According to r2SCAN+U, Sr2MnWO6 (space group P21/c) has a magnetization M of 0.00 Bohr magnetons per atom. At the r2SCAN level, trigonal As3Hf2Ti (space group P-3m1) shows a magnetization M of 0.00 Bohr magnetons per atom. According to r2SCAN, orthorhombic Al6Ni6Ti (space group Immm) has a magnetization M of 0.12 Bohr magnetons per atom. According to r2SCAN, YIrSi (space group P4/nmm) has a magnetization M of 0.07 Bohr magnetons per atom. According to r2SCAN, monoclinic AuIn3Sc6 (space group P2_1/m) has a magnetization M of 0.00 Bohr magnetons per atom. At the r2SCAN level, CoNi14Ru (space group Amm2) shows a magnetization M of 0.84 Bohr magnetons per atom. According to r2SCAN, triclinic Ag2F8ScSr (space group P-1) has a magnetization M of 0.00 Bohr magnetons per atom. According to r2SCAN+rVV10, tetragonal CaLaSb (space group I4/mmm) has a magnetization M of 0.00 Bohr magnetons per atom. At the r2SCAN+rVV10 level, Li2PuSnBr8 (space group P-1) shows a magnetization M of 0.00 Bohr magnetons per atom. According to r2SCAN+rVV10, UCl2F2 (space group C2/m) has a magnetization M of 0.40 Bohr magnetons per atom. At the r2SCAN+U level, 2H-CuFeO2 (space group P6_3/mmc) shows a magnetization M of 0.00 Bohr magnetons per atom. In experiments on CuFeO2 (delafossite, rhombohedral, R-3m), the saturation moment per atom is 1.25 μB (powder, in a saturating field, 8 K, pulsed-field magnetization). According to r2SCAN, orthorhombic MgPd14Rh (space group Amm2) has a magnetization M of 0.37 Bohr magnetons per atom.